When unstrained HfO2 (P21/c) is measured, the volume is 11.53 Å³/atom (diffraction). PET-OMat-S (machine-learned potential) gives monoclinic hafnia in P2$_{1}$/c (ε$_{biax}$ = +1% in the (010) plane) a mean atomic volume of 12 Å^3/atom.

PET-OMAD-S (machine-learned potential) gives Ge$_{3}$Si$_{2}$Sn in Imm2 a mean atomic volume of 23 Å^3/atom.